Calculated properties

Crystal, Space group, System, Method, Calculated band gap [eV], measured
monoclinic SnIn2Se3, No. 11, -, hybrid DFT (HSE06), 0.00, -
trigonal MnRu2, No. 164, on the lattice of Fe2Mn, DFT (PBEsol), 0.00, -
cubic zinc(II) selenide, No. 217, -, GW (G0W0@HSE06), 3.39, "ZnSe (F-43m): band gap 2.67 eV (300 K, direct)"
orthorhombic strontium chloride, No. 58, -, GW (G0W0@PBE), 8.00, SrCl2 (Fm-3m): band gap 7.5 eV (Cl K and L2)